{"compound": "Pd₃Au", "space_group": "#139", "method": "DFT-HSE06", "remark": "doubtful: it includes the strain energy of another functional's geometry", "E_form [eV atom⁻¹]": -0.08}
{"compound": "Ca₃MgRh₄N₄", "space_group": "#121", "method": "DFT-HSE06", "E_form [eV atom⁻¹]": -0.51}
{"compound": "WTaGeSi₃", "space_group": "#38", "method": "DFT-PBEsol", "E_form [eV atom⁻¹]": -0.38}
{"compound": "K2HgCl4", "space_group": "C2/m", "method": "DFT-r2SCAN", "E_form [eV atom⁻¹]": -1.62}
{"compound": "K₂PdClBr₃", "space_group": "#38", "method": "BLYP", "E_form [eV atom⁻¹]": -1.45}
{"compound": "NaBaSb", "space_group": "#129", "method": "DFT-r2SCAN", "E_form [eV atom⁻¹]": -1.05}
{"compound": "Al₂PAs", "space_group": "#160", "method": "r2SCAN+D3(BJ)", "remark": "doubtful: it includes the strain energy of another functional's geometry", "E_form [eV atom⁻¹]": -0.66}
{"compound": "cubic LaFeO3", "space_group": "Pm-3m", "method": "TM", "remark": "doubtful", "E_form [eV atom⁻¹]": -2.53, "lab value": "LaFeO3 (Pnma): formation enthalpy -1374 kJ/mol (298 K)"}
{"compound": "TaAuAl", "space_group": "P4/nmm", "method": "DFT-PBEsol", "E_form [eV atom⁻¹]": -0.26}
{"compound": "Al₃P₂N", "space_group": "#119", "method": "DFT (LDA)", "E_form [eV atom⁻¹]": -0.78}
{"compound": "YbPd₂Si₂", "space_group": "#139", "method": "DFT-PBEsol", "E_form [eV atom⁻¹]": -0.91}
{"compound": "LaRhCo2", "space_group": "R-3m", "method": "SevenNet-0 (machine-learned potential)", "E_form [eV atom⁻¹]": -0.18}